YAgGe (P-62m), -1% uniaxial strain along [11-20]
functional: PBE
remark: doubtful: the k-mesh, or the interpolation on it, may be too coarse
density of states within about 0.2 eV of the Fermi energy: 0.139 states/eV per atom

GaBSb2 (P-4m2, no. 115)
functional: r2SCAN
volume per atom: 23.2 Å³ per atom

Pt3TeO6 (R3, no. 146)
functional: PET-OMat-S (machine-learned potential)
volume per atom: 13.6 Å³ per atom

titanium orthosilicate (F-43m, no. 216)
functional: PBEsol
calculated bandgap: 4.09 eV

As2GaN3 (Pm, no. 6)
functional: PBEsol
volume per atom: 13.5 Å³ per atom

zinc metasilicate (Ibam, no. 72), +2.4% axial strain along [001] at fixed cross-section
functional: PBE
mean nearest-neighbour distance: 1.716 Å
distance from silicon to the closest atom in its first coordination shell: 1.644 Å
longest Si–X distance (X = first-shell neighbor): 1.662 Å

Ca3Ga2O5Cl2 (I4/mmm, no. 139), +2% axial strain along [110] at fixed cross-section
functional: PBE+D3(BJ)
calculated bandgap: 2.42 eV

fluorite-type AuGa2
functional: RPBE
formation energy from the elements: -0.24 eV/atom

RhCo4 (R-3m, no. 166), +1.5% axial strain along [0001] at fixed cross-section
functional: PET-OMat-S (machine-learned potential)
strain energy: 2.869 meV/atom
σ (uniaxial, tension positive): 5.201 GPa

SiWO5 (Pm, no. 6), biaxially strained by +1% in the (001) plane
functional: PBEsol
a: 5.054 Å
lattice constant b: 3.291 Å
cell parameter along the c axis: 6.256 Å
D_calc: 5.034 g/cm^3
mean nearest-neighbour distance: 1.742 Å
distance from oxygen to the closest atom in its first coordination shell: 1.663 Å

ZnSnCTe (I212121), -2% biaxial strain in the (001) plane
functional: PET-OMat-S (machine-learned potential)
volume per atom: 21.9 Å³ per atom

TiSnS4 (P3m1, no. 156), at a pressure of 0.5 GPa
functional: GLLB-SC
harmonic mean of the directional hole effective masses: 0.771 m_e

Pb2Si2CGe3 (Cmm2, no. 35), with the lattice vectors of Sn2Si2CGe3
functional: PBEsol
calculated bandgap: 0.00 eV

SrC2N2S2 (C2/c), -0.8% uniaxial strain along [010]
functional: HSEsol
calculated bandgap: 4.84 eV

ordered Ge0.25Si0.75 (Pmn2_1, no. 31)
functional: PBE
remark: without LO-TO splitting
highest optical phonon frequency at Γ: 489 1/cm
experiment: Ge0.25Si0.75 (diamond-type random alloy, Fd-3m): highest zone-centre phonon 502 cm⁻¹ (film, 300 K, Raman scattering)

Hf3VSe8, free-standing 2D crystal
functional: PW91
remark: doubtful
density of states within about 0.2 eV of the Fermi energy: 0.478 states/eV per atom